Q: What does GGA-PBEsol give for Rh2CoSi (rhodium cobalt silicide) (space group I4/mmm)?
A: The density of states within about 0.2 eV of the Fermi level is 0.975 states/eV per atom, the mean Fermi velocity is 2.684 10⁵ m/s, the spin polarisation near the Fermi level is -37.02 %, the largest spin moment on one atom is 1.578 μB, the magnetocrystalline anisotropy (positive for an easy axis) is -0.174 meV/atom and the magnetocrystalline anisotropy per volume (positive for an easy axis) is -2.272 MJ/m³.

Q: What does HLE16 give for KRbU2O6 (potassium rubidium uranium oxide) (space group Fm-3m) (+3% [111] uniaxial strain)?
A: The calculated band gap is 0.52 eV.

Q: What does PBEsol+DMFT give for the V-Rh compound VRh8 (space group I4/mmm)?
A: The largest lasting moment of a d shell in the paramagnet is 0.112 μB, the largest instantaneous moment of a d shell is 1.832 μB and the mass enhancement of the quasiparticles is 1.204.

Task: estimate the r²SCAN result for InLaSeTe (space group R3m).
Answer: calculated smallest direct gap 1.801 eV

Task: estimate the GGA-PBEsol result for PdSnTe3Se (space group P3m1).
Answer: density 7.465 g/cm³, mean distance to the nearest neighbour 2.800 Å, lattice constant a 4.066 Å, lattice constant c 10.67 Å and mean distance from the Sn site to its 6 nearest neighbours 2.976 Å

Task: estimate the OFR2 result for TiRuNi3Si3 (space group Amm2) (remark: doubtful: it includes the strain energy of another functional's geometry).
Answer: formation energy -0.49 eV per atom

Task: estimate the LDA result for TiSHCl (space group R3m) (-1.6% biaxial strain in the (0001) plane).
Answer: volume 13.4 Å³ per atom

Q: What does GGA-PBEsol give for the Ba-Zn-Pb-Ga compound BaZnPbGa2 (space group Imm2) (remark: without LO-TO splitting)?
A: The highest zone-center phonon frequency is 197 cm⁻¹.

Measurements on unstrained RhTi (phase not stated) find a band gap of 0 eV (a metal, no gap).
Q: What does HSE give for tetragonal RhTi (shear strain of +4.5% between the [100] and [001] directions)?
A: The calculated band gap is 0.00 eV.

Task: estimate the GGA-PBEsol result for the Mg-Ga-Al compound Mg6GaAl (space group P4/mmm).
Answer: volume 20.3 Å³ per atom

In the lab, Cu (Fm-3m) shows a longitudinal speed of sound of 4.62 km/s (ultrasonic). In the lab, Cu (fcc, Fm-3m) shows a Poisson's ratio of 0.34 (298 K). In the lab, Cu (phase not stated) shows a transverse speed of sound of 2325 m/s (annealed, shear waves) and a Debye temperature of 315 K (14 to 773 K, calorimetric, heat capacity Debye fit).
Q: What does EAM (force field) give for hcp Cu?
A: The elastic constant C44 is 29.24 GPa, the Poisson's ratio (Hill average) is 0.357, the longitudinal speed of sound in a polycrystal is 4.798 km/s, the transverse speed of sound in a polycrystal is 2.260 km/s and the elastic Debye temperature is 331.0 K.

Q: What does GGA-PBEsol give for the Rh-Co-Al compound Rh2CoAl4 (space group P4/mmm)?
A: The volume is 14.0 Å³ per atom.

Q: What does rVV10 give for C7H3IN4 (space group P21) (P = 4.5 GPa)?
A: The lowest optical phonon at the zone centre (negative if imaginary) is 42.46 cm⁻¹.

Task: estimate the LDA result for the Pt-Cu compound Pt3Cu5 (space group Cmmm) (remark: doubtful: it includes the strain energy of another functional's geometry).
Answer: formation energy -0.08 eV per atom

Q: What does r²SCAN give for PbZn4S5 (lead zinc sulfide) (space group I4/mmm)?
A: The calculated band gap is 0.00 eV.

Q: What does optB88-vdW give for RbAlP (space group C2/m) (+1.6% uniaxial strain along [010], other dimensions held)?
A: The calculated band gap is 0.67 eV.

Q: What does PET-OMat-S (machine-learned potential) give for HfIrSb (hafnium iridium antimonide) (space group P42/mmc)?
A: The volume is 21.6 Å³ per atom.

Q: What does MVS give for SrScS2 (strontium scandium sulfide) (space group Imma) (chemically ordered, P-1)?
A: The density of states within about 0.4 eV of the Fermi level is 0.423 states/eV per atom.

Q: What does MACE-MPA-0 (machine-learned potential) give for Pt2AgIn4 (space group R-3m)?
A: The elastic constant C44 is 19.11 GPa, the Poisson's ratio (Hill average) is 0.364, the longitudinal speed of sound in a polycrystal is 3.018 km/s, the transverse speed of sound in a polycrystal is 1.394 km/s and the elastic Debye temperature is 164.5 K.

Task: estimate the Stillinger-Weber (force field) result for Hg3ZnS4 (space group Amm2) (Ima2 order).
Answer: volume 23.7 Å³ per atom

Task: estimate the GGA-PBEsol result for Ti2Co3Ni2Al3 (space group P4mm) (remark: doubtful: the run may have ended in a false, metastable or unconverged electronic or spin state).
Answer: lattice constant a 2.835 Å, lattice constant c 14.91 Å and longest distance from Ni to its first shell of neighbours 2.886 Å

Task: estimate the rev-vdW-DF2 result for Ga2SSeTe (space group Pm).
Answer: formation energy -0.45 eV per atom

Q: What does GGA-PBEsol give for EuHCl (space group P4/nmm) (-1% uniaxial strain along [110])?
A: The mean transverse strain is 0.266 %.

Experimentally, Fe3Sn2 (R-3m) at ambient pressure has a net moment of 1.18 μB/atom (roughly, at 5 K).
Task: estimate the GGA-PBEsol result for the Fe-Sn compound Fe3Sn2 (space group R-3m) (P = 3 GPa).
Answer: net magnetic moment 1.18 μB per atom